Calculated properties

When LiTm2PS2 (space group R3m) is calculated with DFT-HSE06 (remark: 4f levels left out), the calculated bandgap energy is 1.51 eV. When Sr3PbO4 (space group Fmm2) is calculated with DFT-r2SCAN, the calculated bandgap energy is 2.85 eV. We ran r²SCAN+rVV10 on Ba7PbCl16 (space group Pmmm) and found that its calculated bandgap energy is 4.82 eV. We ran DFT-HSE06 on ilmenite-type TlSbO3 (space group R-3) and found that its calculated bandgap energy is 3.26 eV. When Si6B2As4O21 (space group P3) is calculated with DD-RSH-CAM with spin-orbit coupling, the calculated bandgap energy is 8.18 eV. When CuPS (space group Pnma) is calculated with DFT-HSE06, the calculated bandgap energy is 0.54 eV. We ran DFT-HSE06 on P5S (space group Imm2) and found that its calculated bandgap energy is 2.17 eV. When LuCd2InS4 (space group P-3m1) is calculated with DFT-HSE06, the calculated bandgap energy is 1.85 eV. We ran DFT-HSE06 on Bi2InS4Cl (space group C2/m) and found that its calculated bandgap energy is 2.43 eV. When Sr2MgMoO6 (I4/m) is measured, the band gap is 2.7 eV (powder, diffuse reflectance). When tetragonal strontium magnesium molybdate is calculated with DD-r²SCANH with spin-orbit coupling, the calculated bandgap energy is 4.48 eV. We ran DFT-HSE06 on Ti2O3(CNO)2 (space group C2/m) and found that its calculated bandgap energy is 3.32 eV. We ran DFT-HSE06 on BaCuP (space group P213) and found that its calculated bandgap energy is 1.50 eV. We ran DD-r²SCANH with spin-orbit coupling on Na2TlGe3Cl9 (space group P3c1) and found that its calculated bandgap energy is 4.57 eV. When NbO2Br (niobium dioxide bromide) (space group Ama2) is calculated with r²SCAN+D4, the calculated bandgap energy is 1.94 eV. We ran DD-r²SCANH with spin-orbit coupling on KTl2BiCl6 (space group R-3) and found that its calculated bandgap energy is 4.96 eV. When K4P3H7 (space group R3) is calculated with GW (G₀W₀@r²SCAN), the calculated bandgap energy is 5.29 eV. When SrCaLaH7 (space group P3m1) is calculated with DFT-r2SCAN, the calculated bandgap energy is 1.03 eV. When Cs2PoBr6 (space group Fm-3m) (start: HSE06) is calculated with GW (G₀W₀@HSE06), the calculated bandgap energy is 4.24 eV. We ran DFT-HSE06 on RbBaIrH6 (space group F-43m) and found that its calculated bandgap energy is 4.28 eV. We ran DFT-HSE06 on ErSc3O6 (space group R3) (remark: 4f levels left out) and found that its calculated bandgap energy is 6.19 eV. When ZnIBr (space group I212121) is calculated with DFT-HSE06, the calculated bandgap energy is 4.23 eV. Experiment gives Ag2S (P21/c) a band gap of 0.92 eV. We ran DFT-HSE06 on Ag2S (silver sulphide) (space group Cmcm) and found that its calculated bandgap energy is 1.88 eV. When RbAuF2 (space group R-3m) is calculated with DFT-HSE06, the calculated bandgap energy is 4.55 eV. When Ca2SnAsBr5 (space group P3m1) is calculated with r²SCAN+rVV10, the calculated bandgap energy is 1.57 eV. When Si3P2 (space group Imma) (start: r²SCAN) is calculated with GW (G₀W₀@r²SCAN), the calculated bandgap energy is 1.69 eV. We ran DFT-HSE06 on K2PaSbO6 (space group Fm-3m) and found that its calculated bandgap energy is 5.07 eV. We ran r²SCAN+rVV10 on RaSrThSnO6 (space group R3) and found that its calculated bandgap energy is 4.40 eV. When RaLaAgCl6 (space group P-6) is calculated with r²SCAN+rVV10, the calculated bandgap energy is 3.99 eV. We ran DFT-HSE06 on K3Ag3As2 (space group R-3m) and found that its calculated bandgap energy is 1.82 eV. When LaCuBi2 (space group I4/mmm) is calculated with r²SCAN+rVV10, the calculated bandgap energy is 0.00 eV. When ScRh3B2 (space group P-62m) is calculated with DFT-r2SCAN, the calculated bandgap energy is 0.00 eV. When Cd3SnP2S2 (space group Pmc21) is calculated with DFT-HSE06, the calculated bandgap energy is 1.20 eV.